Calculated properties

Cd₅Be₂S₇ [R3m]
functional: PET-OMat-S (machine-learned potential)
cell volume per atom: 22.7 Å³/atom

IrO₂ [P4₂/mnm]
functional: DFT (PBEsol)
cell volume per atom: 10.5 Å³/atom
experiment: volume = 10.68 Å³/atom (diffraction)